CH₆N₄O₄ (space group No. 14) (2 GPa) was studied in rVV10, where its mean atomic volume equals 8.1 Å³ per atom. As measured, CH6N4O4 (P21/c) at ambient pressure has a volume of 9.09 Å³/atom (296 K, diffraction).

the V-Mn-Pt-Al compound VMnPt₄Al₂ (space group No. 99) was studied in PBEsol, where its mean atomic volume equals 14.2 Å³ per atom.

Ni5In (space group Cmmm) (no spin) was studied in PBEsol, where its mean atomic volume equals 11.7 Å³ per atom.

the Mo-Ru compound Mo₂Ru (space group No. 164) was studied in r2SCAN+rVV10, where its mean atomic volume equals 14.9 Å³ per atom.

Within HSE06, CaAg₂GeS₄ (space group No. 121) (-1.5% strain applied along the [001] axis) is found to have a mean atomic volume of 21.8 Å³ per atom.

the lead molybdenum oxide PbMoO₄ (space group No. 141) was studied in r2SCAN-L, where its mean atomic volume equals 17.2 Å³ per atom. Experiment gives PbMoO4 (I41/a) a volume of 14.88 Å³/atom (diffraction).

Within PET-OMAD-S (machine-learned potential), the ruthenium aluminum germanide Ru₄Al₅Ge (space group No. 65) is found to have a mean atomic volume of 13.4 Å³ per atom.

famatinite (Cu₃SbS₄) (-0.5% strain applied along the [001] axis) was studied in PET-OMAD-S (machine-learned potential), where its mean atomic volume equals 18.9 Å³ per atom. Experimentally, unstrained Cu3SbS4 (I-42m) has a volume of 19.55 Å³/atom (diffraction).